First-principles data

compound	symmetry	system	method	remark	result	experiment
Mo3CrN4	P-6m2	neutral H interstitial, 32-atom cell	GGA-PBEsol	-	near-Fermi-level density of states (DOS, window half-width ≈ 0.4 eV) 0.546 states/eV per atom	-
MgS (magnesium sulfide)	P63mc	(10-10) surface plane, slab thickness = 6.9 Å	PBE0@PBE	-	calculated VBM–CBM gap 4.81 eV	-
TiPt2S2Se4	P3m1	As_Se defect (site 4 of 4), 25% As-doped	r²SCAN	-	near-Fermi-level density of states (DOS, window half-width ≈ 0.4 eV) 0.391 states/eV per atom	-
Pb2GeSi9C12	P3m1	-	PET-MAD-S 1.6 (machine-learned potential)	-	polycrystalline shear wave velocity 5.271 km/s; θ_D from elastic constants 764.4 K	-
TiNbC2	P4/mmm	(110) surface plane, slab thickness = 8.8 Å	WC	-	work function Φ 3.94 eV	-
WTiO4	Cmmm	(010) surface plane, slab thickness = 6.9 Å	GGA-PBE	-	surface energy γ 0.70 J/m2	-
HfSSe	P3m1	sheet, 2 layers	GGA-PBEsol	-	ionization energy 5.68 eV	-
PdNi	R-3m	(11-20) surface, 6.6 Å film	EAM (force field)	-	surface energy γ 1.77 J/m2	-
ordered Ge2.5Si0.5N4	I-4	V_N^{0} defect (next to 2 Ge and 1 Si), supercell size: 28 atoms, reference: pure elements	GGA-PBEsol	-	defect formation energy 3.45 eV	-
Zn4HfSnO8	F-43m	-	GGA-PBE	doubtful: it includes the strain energy of another functional's geometry	ΔE_f -1.75 eV/atom	-
NbSiC2	R3m	(11-20) surface plane, slab thickness = 6.4 Å	PET-MAD-S 1.6 (machine-learned potential)	-	surface energy γ 2.06 J/m2	-
W2Mo	P-3m1	(10-10) surface plane, slab thickness = 15.4 Å	PW91	-	near-Fermi-level density of states (DOS, window half-width ≈ 0.2 eV) 0.597 states/eV per atom	-
B2 cobalt aluminide	-	(110) surface plane, slab thickness = 12.0 Å	revPBE	doubtful: it includes the strain energy of another functional's geometry	surface energy γ 1.96 J/m2	-
MoAs2	C2/m	-	GGA-PBEsol	-	V/N 16.6 Å3/atom	MoAs2 (C2): volume = 16.77 Å³/atom (diffraction)
Cs2SeBr6 (cesium hexabromoselenate)	Fm-3m	Ca_Cs defect, 1/8 substitution	GGA-PBEsol	doubtful	substitution energy E_sub -0.31 eV	-
AlB2-type MgB2	P6/mmm	(11-20) surface, 6.1 Å film	vdW-DF-cx	doubtful: it includes the strain energy of another functional's geometry	surface energy γ 2.93 J/m2	-
Li2ZrTeO6	R3	Nb_Te defect, 1/4 substitution	r²SCAN	-	net magnetic moment of the simulation cell (spin only) 0.999 μ_B; maximum site-projected spin moment 0.179 μ_B	-
ordered Ga0.5Al0.5P	P3m1	(11-20) surface plane, slab thickness = 5.8 Å	r²SCAN	-	ionization energy 5.97 eV	-
Hg2As3I	C2/c	-	MS2	doubtful	m_h* (harmonic average over directions) 0.721 mₑ	-
ordered Mg0.5Zn0.5O	R-3m	(11-20) surface plane, slab thickness = 9.0 Å	PBE0@PBE	-	ionization energy 6.66 eV	-
ordered Na0.75Li0.25CuO	Imm2	-	MACE-MPA-0 (machine-learned potential)	-	highest zone-center phonon frequency of the computed cell 589.9 cm^-1	-
YInGa2Al2N6	Cm	-	GGA-PBE	-	electron effective mass m* 0.18 mₑ	-
ordered Sn0.5Si0.25Ge0.25O2	Pmmm	-	MACE-MPA-0 (machine-learned potential)	doubtful: the cell and its end members may not have kept one structure	energy relative to the composition-weighted average of SnGeO4 and SnSiO4 in their Pmmm forms -2.977 meV per atom	-
Mg2AsCl	P3m1	S_Cl defect, ε_biaxial = -1.2%, strain plane (0001) in the ordered-cell basis, doping level 1/9	GGA-PBEsol	-	calculated widest band gap in the vicinity of the Fermi level 1.102 eV; calculated energy of the lowest unoccupied state relative to the highest occupied state 0.000 eV	-
Si5GeSn4	R3m	-	GGA-PBEsol	-	near-Fermi-level density of states (DOS, window half-width ≈ 0.4 eV) 0.059 states/eV per atom	-
ordered Cd0.4Zn0.6Te	I-4m2	-	SevenNet-l3i5 (machine-learned potential)	-	elastic modulus C44 23.01 GPa	-
h-scandium nitride	-	-	DFT-LDA	-	V/N 12.9 Å3/atom	ScN (Fm-3m): volume = 10.94 Å³/atom (diffraction)
V4Zn5	I4/mmm	In_Zn defect (8-fold site), 6.67% In-doped	GGA-PBEsol	doubtful: the average over energy may be far from the value at the Fermi level itself, and can even change the other way	near-Fermi-level density of states (DOS, window half-width ≈ 0.4 eV) 0.621 states/eV per atom	-
AlGaO3	R3c	(11-20) surface plane, slab thickness = 7.3 Å	PET-OMAD-S (machine-learned potential)	-	surface energy γ 1.72 J/m2	-
Hf3TiC2N2	P4mm	(110) surface, 4.5 Å film	vdW-DF-C09	doubtful: it includes the strain energy of another functional's geometry	surface energy γ 2.18 J/m2	-
β-gallium(II) sulfide	P63/mmc	nanosheet, thickness of 2 layers	HSE06@PBE	-	E_vac − E_CBM 3.64 eV	-
TaMo3S8	P-6m2	H_i^{0} defect, 36-atom supercell	optB86b-vdW	-	near-Fermi-level density of states (DOS, window half-width ≈ 0.4 eV) 0.295 states/eV per atom	-